Calculated properties

BEEF-vdW run on Sc2Al (P63/mmc) finished: formation energy = -0.4 eV per atom
B3LYP run on Ba-Sn compound BaSn5 (P6/mmm, No. 191) finished: V/N = 32 A^3/atom
PBE run on alpha-SnO finished: unit-cell parameter a = 3.867 Å, lattice constant c = 5.078 Å [measured: a = 3.8, c = 4.82 Å (B10 or B11 type)]
PBE0 run on KI (potassium iodide) (Fm-3m, No. 225) finished: unit-cell parameter a = 7.147 Å [measured: a = 7.07 Å (298 K)]